Computed values

r2SCAN predicts that ordered Sn0.4Si0.6 (Imm2) (external pressure of 4.5 GPa) has a lattice constant a of 4.058 Å, a lattice constant b of 4.099 Å, a lattice constant c of 29.02 Å, a density of 4.427 g/cm³, a mean distance to the nearest neighbour of 2.468 Å and a shortest distance from Si to its first shell of neighbours of 2.375 Å. r²SCAN+rVV10 predicts that ordered WSe0.25Te1.75 (Cm) (-0.8% strain applied along the [001] axis) has a lattice constant a of 28.95 Å, a lattice constant b of 3.512 Å, a lattice constant c of 6.025 Å, a density of 9.463 g/cm³, a mean distance to the nearest neighbour of 2.671 Å and a shortest distance from Te to its first shell of neighbours of 2.710 Å. r2SCAN predicts that Ga4As3Bi (P-43m) has a lattice constant a of 5.840 Å, a density of 5.942 g/cm³ and a mean distance to the nearest neighbour of 2.511 Å. r²SCAN+D3(BJ) gives Ti3S2Se4 (P3m1) (ε_biax = -0.5% in the (0001) plane) a lattice constant a of 3.471 Å, a lattice constant c of 17.90 Å, a density of 4.654 g/cm³, a mean distance to the nearest neighbour of 2.482 Å, a shortest distance from Se to its first shell of neighbours of 2.531 Å and a longest distance from Se to its first shell of neighbours of 2.557 Å. r2SCAN gives FeIr2Rh (I-4m2) (at 6 GPa) a lattice constant a of 3.775 Å, a lattice constant c of 7.520 Å, a density of 16.83 g/cm³, a mean distance to the nearest neighbour of 2.664 Å, a shortest distance from Rh to its first shell of neighbours of 2.664 Å and a longest distance from Rh to its first shell of neighbours of 2.669 Å. r2SCAN gives Sc4Sb3Se (Pmm2) a lattice constant a of 4.089 Å, a lattice constant b of 6.821 Å, a lattice constant c of 7.099 Å, a density of 5.234 g/cm³ and a mean distance to the nearest neighbour of 2.895 Å. HSE06 gives Na2CuPS4 (I-4) a lattice constant a of 6.380 Å, a lattice constant c of 8.415 Å, a density of 2.606 g/cm³, a mean distance to the nearest neighbour of 2.293 Å and a mean distance from Na to its 4 nearest neighbours of 2.878 Å. r2SCAN gives Co2PtGa3 (P4/mmm) a lattice constant a of 2.773 Å, a lattice constant c of 9.836 Å, a density of 11.46 g/cm³, a mean distance to the nearest neighbour of 2.518 Å and a mean distance from Pt to its 14 nearest neighbours of 2.838 Å. HSE06 predicts that Mg2TiO4 (P-3m1) has a lattice constant a of 6.010 Å, a lattice constant c of 5.076 Å, a density of 3.357 g/cm³ and a mean distance to the nearest neighbour of 1.881 Å. When Mg2TiO4 (Fd-3m) is measured, the density is 3.52 g/cm³ (293 K). r2SCAN predicts that Li2LaAlO4 (I-42m) has a lattice constant a of 5.196 Å, a lattice constant c of 6.659 Å, a density of 4.503 g/cm³ and a mean distance to the nearest neighbour of 1.909 Å. r2SCAN gives ZrIn2Ga (I4/mmm) (external pressure of 1.5 GPa) a lattice constant a of 4.087 Å, a lattice constant c of 9.727 Å, a density of 7.985 g/cm³, a mean distance to the nearest neighbour of 2.890 Å, a shortest distance from Ga to its first shell of neighbours of 2.890 Å and a longest distance from Ga to its first shell of neighbours of 3.176 Å. r2SCAN gives Si5C3 (R3m) (+2% strain applied along the [0001] axis) a lattice constant a of 3.156 Å, a lattice constant c of 34.95 Å, a density of 2.916 g/cm³, a mean distance to the nearest neighbour of 1.899 Å, a shortest distance from C to its first shell of neighbours of 1.650 Å and a longest distance from C to its first shell of neighbours of 1.928 Å. HSE06 gives wolframite InTaO4 (ε_biax = +0.5% in the (001) plane) a lattice constant a of 4.861 Å, a lattice constant b of 5.827 Å, a lattice constant c of 5.141 Å, a density of 8.207 g/cm³, a mean distance to the nearest neighbour of 1.961 Å and a shortest distance from In to its first shell of neighbours of 2.134 Å. In experiments on InTaO4 (wolframite, P2/c), a = 4.826, b = 5.775, c = 5.155 Å (powder XRD, on the paper's own axes). r2SCAN gives ordered Mg0.75Hg0.25Se (P-43m) (ε_biax = +2.4% in the (111) plane) a lattice constant a of 6.058 Å, a density of 4.408 g/cm³, a mean distance to the nearest neighbour of 2.594 Å, a shortest distance from Se to its first shell of neighbours of 2.576 Å, a longest distance from Se to its first shell of neighbours of 2.710 Å and a strain normal to the (111) plane of -1.919 %. PBEsol gives NaAuTe (F-43m) a lattice constant a of 6.645 Å, a density of 7.868 g/cm³ and a mean distance to the nearest neighbour of 2.877 Å. r2SCAN predicts that CsClF6 (R-3m) (+1% uniaxial strain along [11-20]) (remark: doubtful: two programs disagree under PBEsol) has a lattice constant a of 5.723 Å and a lattice constant c of 15.10 Å.